## ZrSiTe, sheet, +3% uniaxial strain along a shortest lattice vector
PBEsol results
lowest zone-centre optic mode frequency (negative when imaginary): 64.72 1/cm

## Sc$_{2}$AuAl in P4/mmm, No. 123
mBEEF results
density of states within about 0.2 eV of the Fermi energy: 0.559 states/eV per atom
avg. Fermi velocity v$_{F}$: 4.082 10⁵ m/s

## MgZn$_{4}$SSe$_{4}$ in R3m, No. 160
PET-OMat-S (machine-learned potential) results
volume: 23.5 Å^3/atom

## Au$_{2}$Ag$_{2}$Ga in P4/mbm, No. 127
SevenNet-l3i5 (machine-learned potential) results
formation energy from the elements: -0.05 eV per atom

## VNiGe in P4/nmm, No. 129
PBEsol results
volume: 12.8 Å^3/atom

## hexagonal Tb$_{2}$O$_{3}$, +2% biaxial strain parallel to (0001), zero out-of-plane strain
HSE06 results
remark: doubtful
calculated energy band gap: 4.40 eV
observed: unstrained Tb2O3 (Ia-3): band gap 3.8 eV (optical edge)

## trigonal NaSrRhF6 in P312
AM05 results
calculated energy band gap: 2.03 eV

## Y$_{6}$Bi$_{5}$S in C2/m, No. 12
PET-MAD-S 1.6 (machine-learned potential) results
formation energy from the elements: -1.31 eV per atom

## SrYMg4Pt2 in Amm2, +2% uniaxial strain along [100]
PBEsol results
density of states within about 0.2 eV of the Fermi energy: 0.558 states/eV per atom
elastic strain energy: 1.628 meV/atom
uniaxial stress (tension positive): 1.138 GPa

## Ti$_{4}$PtNiAl$_{6}$ in Imm2, No. 44, -0.5% (001) biaxial strain
EAM (force field) results
volume: 16.2 Å^3/atom

## TiVSn2S8 in P-3m1
LDA results
magnetic moment per atom: 0.08 Bohr magnetons per atom

## CaInCl$_{6}$ in Fm$\bar{3}$m, No. 225
r²SCAN results
volume: 35.5 Å^3/atom

## CsK$_{2}$I$_{3}$ in P$\bar{3}$m1, No. 164
HSE06 results
formation energy from the elements: -1.70 eV per atom

## CoPd5C2 in C2
r²SCAN results
density of states within about 0.2 eV of the Fermi energy: 0.496 states/eV per atom

## WCl6 in R-3
HLE17 results
remark: doubtful
harmonic mean of the directional hole effective masses: 5.882 m0

## BN in P$\bar{6}$m2, No. 187, uniaxial strain ε = +3% along [1$\bar{1}$00]
r2SCAN+rVV10 results
unit cell dimension a: 2.555 Å
unit-cell parameter c: 6.451 Å
ρ$_{calc}$: 2.302 g/cc
mean nearest-neighbour (NN) spacing: 1.453 Å
shortest N–neighbor distance in the first coordination shell: 1.453 Å
maximum distance from N to its first-shell neighbors: 1.480 Å
observed: unstrained BN (phase not stated): density 2.25 g/cm³ (ceramic, 0 to 5% porosity); unstrained BN (α, hexagonal, P-6m2): a = 2.504, c = 6.661 Å